Q: What does r²SCAN+SOC give for WRu (Cmmm)?
A: The DOS near EF (about ±0.2 eV) is 0.449 states/eV per atom and the Fermi-surface average of vF is 4.694 10⁵ m/s.

Q: What does BLYP give for ordered BaS0.5Se0.5 (R3m, rhombohedral)?
A: The calculated min. direct gap is 2.470 eV.

Experimentally, unstrained As2Te3 (alpha, monoclinic, C2/m) has a highest zone-centre phonon of 200 cm⁻¹ (powder, 300 K, Raman spectroscopy).
Q: What does PET-MAD-S 1.6+D3(BJ) (machine-learned potential) give for monoclinic As2Te3 (ε_biax = -1% in the (001) plane) (remark: without LO-TO splitting)?
A: The highest Γ-point phonon frequency is 201 cm^-1.

Task: estimate the rev-vdW-DF2 result for Rh7 Ta1 (Fm-3m, cubic).
Answer: volume per atom 14.1 A^3/atom

Task: estimate the rVV10 result for Ta1 Zn2 (I4/mmm, tetragonal).
Answer: volume per atom 15.8 A^3/atom

Task: estimate the DFT-r2SCAN result for Br1 Ca1 I2 K1 (P1, triclinic) (ε_biax = +1% in the (001) plane) (remark: without LO-TO splitting).
Answer: highest Γ-point phonon frequency 195 cm^-1

Q: What does DFT-PBEsol give for Cs2 S8 Zn3 Zr2 (P-1, triclinic)?
A: The volume per atom is 26.3 A^3/atom.

Q: What does DFT-PBEsol give for Ba1 Se4 W1 (I41/a, tetragonal) (remark: doubtful)?
A: The mean electronic dielectric constant ε∞ is 7.638 and the static refractive index n(0) averaged over directions is 2.764.

Q: What does OFR2 give for ordered Hf2.5Zr0.5Rh2Cu (I4/mmm, tetragonal)?
A: The DOS near EF (about ±0.4 eV) is 0.760 states/eV per atom and the alloy formation enthalpy from the P4/mmm parent compounds Hf3Rh2Cu and Zr3Rh2Cu is 7.603 meV atom⁻¹.

Q: What does rVV10 give for Br1 H1 Sn1 Te1 (R3m, rhombohedral)?
A: The calculated band-gap energy is 0.00 eV.

Q: What does AM05 give for ordered Mg0.5Cd0.5Sc4Zr (I4/mmm, tetragonal)?
A: The DOS near EF (about ±0.4 eV) is 1.460 states/eV per atom.

Q: What does vdW-DF3-opt2 give for Al1 I6 Rh1 (C2, monoclinic)?
A: The conduction-band effective mass is 0.96 mₑ.

Task: estimate the BEEF-vdW result for Al1 Au1 Mg4 (I422, tetragonal).
Answer: DOS near EF (about ±0.2 eV) 0.409 states/eV per atom

Task: estimate the MACE-MPA-0 (machine-learned potential) result for Ag1 Au1 In2 Zr8 (C2/m, monoclinic).
Answer: shear sound speed (polycrystalline) 2.027 km/s and Debye temperature ΘD from the average sound velocity 242.3 K

Q: What does DFT-r2SCAN give for Al7 As1 P4 Sb2 (P1, triclinic)?
A: The hole effective mass (harmonic mean over directions) is 0.389 mₑ, the ω_max(Γ) of the simulation cell is 424.2 cm^-1 and the alloy formation enthalpy from the R3 parent compounds Al7P4Sb3 and Al7P4As3 is 5.619 meV atom⁻¹.

Task: estimate the DFT-PBEsol result for Hf1 O8 Zn6 (Fm-3m, cubic) (remark: without LO-TO splitting).
Answer: highest Γ-point phonon frequency 631 cm^-1

In the lab, AlN (P63mc) shows a thermal conductivity of 2.85 W/(cm K) (wurtzite, 300 K, highest measured value), a thermal conductivity of 2.85 W/(cm K) (2H) and a thermal conductivity of 2.5 W/(cm K) (single crystal, 300 K, grown by sublimation).
Task: estimate the DFT-PBEsol result for wurtzite AlN.
Answer: lowest Γ-point phonon frequency excluding acoustic modes (imaginary reported as negative) 235.0 cm^-1, isotropic average of the lattice thermal conductivity tensor at 300 K 305.3 W m-1 K-1, 300 K lattice thermal conductivity (LTC) transverse to the c axis 316.1 W m-1 K-1, lattice thermal conductivity κL along c at 300 K 283.8 W m-1 K-1 and average lattice thermal conductivity of the isotopically pure crystal at 300 K 305.7 W m-1 K-1

Task: estimate the DFT-HSE06 result for Ni5 Pb1 (R32, rhombohedral) (remark: doubtful).
Answer: formation energy per atom 0.07 eV per atom

Experiment gives unstrained Mg1 O3 Ti1 (geikielite, R-3) a band gap of 3.7 eV.
Task: estimate the DSH result for Mg1 O3 Ti1 (R32, rhombohedral) (with the lattice vectors of MgHfO3).
Answer: calculated band-gap energy 3.76 eV

Task: estimate the DFT-HSE06 result for ordered BaSrTiTe3.5Se0.5 (P1, triclinic).
Answer: calculated band-gap energy 1.68 eV

Q: What does HISS give for Ir1 Na1 Te2 (P-3m1, trigonal)?
A: The bulk modulus B is 54 GPa.

Task: estimate the HISS result for ordered Ga0.2Al0.8As0.2Sb0.8 (R3m, rhombohedral) (ε_biax = -3% in the (0001) plane).
Answer: calculated min. direct gap 0.904 eV, total energy per atom referenced to zero strain 22.50 meV atom⁻¹ and average in-plane stress (tensile positive) -4.529 GPa

Q: What does SCAN+rVV10 give for In1 La1 O3 (R-3c, rhombohedral)?
A: The formation energy per atom is -2.87 eV per atom.

Task: estimate the TASK result for As4 Be1 Ca1 Si2 (I-4, tetragonal) (remark: doubtful).
Answer: conduction-band effective mass 0.63 mₑ